DFT results

Q: What does PET-OMat-S (machine-learned potential) give for Ti$_4$NbN$_5$ [#166] (+1.6% strain along the [0001] axis, no transverse cell relaxation)?
A: The energy relative to the unstrained cell is 3.410 meV/atom and the uniaxial stress, positive in tension is 6.818 GPa.

Q: What does DFT (PBE) give for rock-salt NaBr [Fm-3m]?
A: The volume is 27.5 Å³ per atom.
Experiment gives it a volume of 26.64 Å³/atom (diffraction).

Task: estimate the DFT-LDA result for Pd$_2$InBi [#31] (in the unit cell of Pd$_2$InSb).
Answer: density of states within about 0.2 eV of the Fermi level 0.308 states/eV per atom

Task: estimate the vdW-DF result for CrSBr [#59].
Answer: net moment 1.00 μB per atom
When it is measured, the saturation moment per atom is 0.9167 μB (orthorhombic layered van der Waals, single crystal, in a saturating field, magnetization).

Task: estimate the PET-MAD-S 1.6 (machine-learned potential) result for MgSnN$_2$ [#160] (remark: without LO-TO splitting).
Answer: top optical phonon 697 cm⁻¹

Task: estimate the DFT (PBE) result for PbZrS3 [Pnma] (-2.4% biaxial strain in the (010) plane).
Answer: lattice constant a 9.104 Å, lattice constant b 3.848 Å, lattice constant c 13.74 Å, density 5.446 g/cm³, mean distance to the nearest neighbour 2.587 Å and shortest distance from S to its first shell of neighbours 2.507 Å
When PbZrS3 (Pnma) is measured, a = 9.013, b = 3.766, c = 13.924 Å (diffraction, on the paper's own axes).

Task: estimate the vdW-DF-cx result for a sheet of GaSe.
Answer: mean in-plane Young's modulus of the sheet 71.02 N/m

Q: What does DFT (PBE) give for YZn5 [P6/mmm]?
A: The energy of formation is -0.29 eV per atom.